First-principles data

compound	symmetry	system	method	remark	heat of formation [eV/atom]	lab value
anatase-type ZrO2	-	-	PW91	doubtful: it includes the strain energy of another functional's geometry	-3.54	ZrO2 (baddeleyite, P21/c): formation enthalpy = -258.2 kcal/mol
TiCu	P4/mmm	-	PET-MAD-S 1.6 (machine-learned potential)	doubtful: it relaxed to a cell whose proportions differ from the given one's by over 8%	-0.06	TiCu (P4/nmm): formation enthalpy = -22.2 kJ/mol (powder, calorimetry)
tetragonal Nb4N5	No. 87	-	DFT-PBEsol	doubtful: it includes the strain energy of another functional's geometry	-1.23	-
hexagonal TiAl	No. 187	-	DFT-PBE	-	-0.25	TiAl (P4/mmm): formation enthalpy = -75 kJ/mol, or -0.39 eV/atom
TiNbSi4	Amm2	-	DFT-PBE	doubtful: it includes the strain energy of another functional's geometry	-0.48	-
LaScSb	I4/mmm	-	DFT-PBEsol	-	-0.91	-
InGaSSe	R3m	-	PBE+D3(BJ)	-	-0.58	-
monoclinic HfTiSn2S8	No. 12	-	DFT-r2SCAN	-	-1.02	-
Ir2Al9	P21/c	-	PET-OMat-S (machine-learned potential)	-	-0.51	-
rhombohedral Hf6NbN7	No. 166	-	DFT-PBE	-	-1.65	-
monoclinic TaVNb2O10	No. 6	-	DFT-PBEsol	-	-2.56	-
tetragonal Tl2InGaSe4	No. 121	-	MACE-MPA-0 (machine-learned potential)	-	-0.56	-
orthorhombic HfZr2N3	No. 71	-	vdW-DF-cx	doubtful: it includes the strain energy of another functional's geometry	-2.20	-
orthorhombic InAlN2	No. 31	-	PET-OMAD-S (machine-learned potential)	-	-0.69	-
monoclinic HfSSe	No. 10	-	PET-OMAD-S+D3(BJ) (machine-learned potential)	-	-1.51	-
hexagonal GeO2	No. 194	-	DFT-PBEsol	-	-1.57	GeO2 (phase not stated): formation enthalpy = -580 kJ/mol (298 K)
rhombohedral SrCaIr3O8	No. 160	-	DFT-PBEsol	-	-1.51	-
cubic Mg2PbO4	No. 227	-	PBEsol+D3(BJ)	doubtful: it includes the strain energy of another functional's geometry	-2.03	-
rhombohedral CdHgPCl	No. 160	-	PBE+D3(BJ)	-	-0.25	-
fergusonite YNbO4	C2/c	-	DFT-PBE	-	-3.21	-
hexagonal SrIn2As2	No. 194	-	DFT-PBEsol	doubtful: it includes the strain energy of another functional's geometry	-0.56	-
trigonal Al2B2PN3	No. 156	-	DFT-PBE	-	-0.77	-
rhombohedral Ti3InO6	No. 146	-	DFT-r2SCAN	doubtful: it includes the strain energy of another functional's geometry	-2.75	-
monoclinic NbWS3Se	No. 8	2D form, 1 layer thick	PBE+D3(BJ)	-	-0.85	-
Sr3Sn2O7	Cmcm	-	DFT (LDA)	doubtful: it includes the strain energy of another functional's geometry	-2.67	-
monoclinic ScAlN2	No. 12	-	PET-OMAD-S (machine-learned potential)	-	-1.63	-
orthorhombic VPtNi	No. 44	-	DFT-PBEsol	-	-0.46	-
trigonal RuCo2	No. 164	-	vdW-DF-C09	doubtful: it includes the strain energy of another functional's geometry	0.20	-
monoclinic CuNi2I6	No. 12	-	r²SCAN+rVV10	not the ground state; doubtful: it includes the strain energy of another functional's geometry	-0.51	-
Bi2O2Se	I4/mmm	-	DFT-r2SCAN	doubtful: it includes the strain energy of another functional's geometry	-1.09	formation enthalpy = -437.7 kJ/mol (298 K, temperature dependence of measured decomposition pressure)
TiSnF8	Cmmm	-	MS2	doubtful: it includes the strain energy of another functional's geometry	-2.77	-
PtNiGe2	Pmc21	-	MACE-MPA-0 (machine-learned potential)	-	-0.38	-